Computed values

crystal	symmetry	system	theory	result	observed
ordered Cd0.25Zn0.25Hg0.5S0.25Te0.75	Amm2	-	B3PW91	calculated smallest direct gap 1.022 eV	-
CdSr2AsSb	Cmc21	(010) biaxial strain, ε = +1.5%	optB88-vdW	calculated smallest direct gap 0.309 eV	-
ordered In0.5Al0.25Ga0.25S	P1	using the In2AlGaSe4 cell parameters	DFT-r2SCAN	calculated smallest direct gap 2.088 eV	-
Mg2CdZn3O6	P3m1	+1.6% biaxial strain in the (10-10) plane	MS1	calculated smallest direct gap 1.490 eV	-
ordered ZnGeP1.5As0.5	C2	-	DFT-PBEsol	calculated smallest direct gap 1.066 eV	-
ordered Hg0.25Zn0.75Se0.75Te0.25	P3m1	-	DFT-HSE06	calculated smallest direct gap 1.094 eV	-
chalcopyrite BeGeN2	-	(100) biaxial strain, ε = +1.6%	DSH	calculated smallest direct gap 5.093 eV	unstrained BeGeN2 (Pmc21): band gap 4.9 eV (powder, diffuse reflectance)
B2AsN	P-4m2	(001) biaxial strain, ε = +1%	HISS	calculated smallest direct gap 1.244 eV; energy relative to the unstrained cell 2.827 meV/atom; mean in-plane stress, positive in tension 4.819 GPa	-
ZnBa2O3	Cmc21	-	DFT-HSE06	calculated smallest direct gap 3.427 eV	-
MoN2	P-6m2	(0001) biaxial strain, ε = +2.25%	DFT (LDA)	calculated smallest direct gap 0.970 eV	-
Hf3Sr2O8	C2/m	under an applied pressure of 1.5 GPa	GW (G0W0 from HSE06)	calculated smallest direct gap 6.859 eV	-
ordered Hf0.5Zr0.5O2	Pc	(001) biaxial strain, ε = -1%	SCAN	calculated smallest direct gap 4.707 eV	-
HgLiAgSiTe4	I-4	-	DFT-HSE06	calculated smallest direct gap 1.226 eV	-
LiYCl4	C2/m	+2% uniaxial strain along [010], other dimensions held	DD-r²SCANH+SOC	calculated smallest direct gap 7.371 eV	-
Al2B4N3P3	C222	-	CAM-B3LYP	calculated smallest direct gap 4.339 eV	-
ordered Mg0.75Cd0.25S	P-43m	uniaxially strained by -2.25% along [001], zero transverse strain	DFT-HSE06	calculated smallest direct gap 3.814 eV	-